DFT results

According to GFN1-xTB (tight binding), Nb3S8W [P-6m2] (+2% equibiaxial strain in (0001)) has a calculated band gap of 0.00 eV. According to DFT (PBE), SnCO4 [Cc] has a calculated band gap of 2.37 eV. According to DFT (r2SCAN), AlRh4SbZr2 [R-3m] has a calculated band gap of 0.00 eV. At the DFT-LDA level, Ag2I3Tl [Cmcm] shows a calculated band gap of 1.97 eV. At the GFN1-xTB (tight binding) level, ordered W0.75Mo0.25S2 [P-6m2] shows a calculated band gap of 0.81 eV. When W0.75Mo0.25S2 (alloy, P63/mmc) is measured, the optical gap is 1.9 eV (1 layer, reflectance contrast at room temperature). At the HSE06@PBE level, Br6CsGe2K [Pm] ([100] axis strained uniaxially by -1%) shows a calculated band gap of 3.91 eV. At the HSE06@PBE level, ordered Cd0.75Zn0.25Te [P-43m] shows a calculated band gap of 1.37 eV. At the hybrid DFT (HSE06) level, BaSrAl8 [Cmmm] (-1.6% uniaxial strain along [100]) shows a calculated band gap of 0.00 eV. At the HSE06@PBE level, KLaSn2O6 [Amm2] (-2% biaxial strain in the (010) plane) shows a calculated band gap of 3.02 eV. According to vdW-DF2, Sn3SiO8 [R-3] (+2.4% biaxial strain in the (0001) plane) has a calculated band gap of 0.86 eV. At the DFT (PBE) level, ordered Ge0.5Si0.5O2 [C222_1] shows a calculated band gap of 4.24 eV. According to HSE06@PBE, a sheet of Sn2SeS3 (+3% biaxial strain in its plane) has a calculated band gap of 2.00 eV. According to DFT (r2SCAN), Li2MnO8V3 [R3m] (in the Li2MnNb3O8 lattice) has a calculated band gap of 0.37 eV. At the hybrid DFT (HSE06) level, wurtzite CSi (wurtzite starting geometry) shows a calculated band gap of 3.19 eV. As measured, CSi (P63mc) has a band gap of 3.2 eV (2H). According to optB88-vdW, In3Pt2Sn [R3m] has a calculated band gap of 0.00 eV. At the DFT (PBE) level, GeO4Pb3 [Cm] shows a calculated band gap of 1.43 eV. According to HSE06@PBE, Cl3Y [P6_3/m] (1 GPa) has a calculated band gap of 5.53 eV. At the DFT (PBEsol) level, FeSb3 skutterudite (in the RhSb3 lattice) shows a calculated band gap of 0.00 eV. As measured, FeSb3 (skutterudite, Im-3) has a band gap of 0.02 eV (approximate, from transport; annealed multilayer film, electrical transport). At the RPBE level, PbBr2 [P63mc] shows a calculated band gap of 2.67 eV. In experiments on PbBr2 (Pnma), the optical gap is 3.97 eV (8 K, polarized reflectance). According to DFT (PBE), B2NP [R3m] has a calculated band gap of 0.32 eV. At the HSE06@PBE level, Al3GaN2P2 [Pm] shows a calculated band gap of 1.47 eV. At the HSEsol level, Ba2SrHf3O9 [P4/mmm] shows a calculated band gap of 4.98 eV. According to hybrid DFT (HSE06), a sheet of ordered W0.5Mo0.5O3 (+1% uniaxial strain along the shortest lattice vector) has a calculated band gap of 2.36 eV. According to PBE0@PBE, Al5As3InP3 [P1] has a calculated band gap of 2.78 eV.